Calculated properties

1. alpha-GaPO4 in P3121, +3.6% biaxial strain in the (0001) plane, other dimensions held: DFT-PBE calculated electronic band gap 4.76 eV; vs experiment: unstrained GaPO4 (P3121): band gap 7.1 eV
2. orthorhombic AlB5P6 in Amm2, P = 1 GPa: DFT (LDA) N(E) within ~0.4 eV of EF 0.076 states/eV per atom
3. tetragonal PtO: DFT-PBEsol (remark: without LO-TO splitting) maximum zone-center phonon frequency (no LO-TO splitting) 634 1/cm; vs experiment: highest zone-centre phonon 657 cm⁻¹ (B1g, highest of Raman-active modes only, Raman scattering)
4. Ta6C2N in P312, -1.5% biaxial strain in the (0001) plane: DFT-PBE V/N 13.5 Å^3/atom
5. orthorhombic Pd5Co4Fe3 in Pmmm: DFT (LDA) magnetic moment 1.46 Bohr magnetons per atom
6. cinnabar-type HgTe: MACE-MPA-0+D3(BJ) (machine-learned potential) elastic stiffness constant C44 18.31 GPa, ν (Hill average) 0.308, longitudinal wave velocity of the polycrystalline aggregate 2.377 km s⁻¹, transverse acoustic velocity vT in polycrystalline form 1.253 km s⁻¹, Debye temperature derived from elastic moduli 133.1 K; vs experiment: HgTe (F-43m): Poisson's ratio 0.344 (isotropic average of measured elastic constants), longitudinal speed of sound 2.76 km/s (298 K), Debye temperature 147 K
7. tetragonal Cu4NaSe3 in P4/mmm: DFT-r2SCAN E_form -0.39 eV per atom
8. orthorhombic LiYS2O8 in Amm2: DFT (LDA) maximum first-shell O–neighbour separation r_max 1.505 Å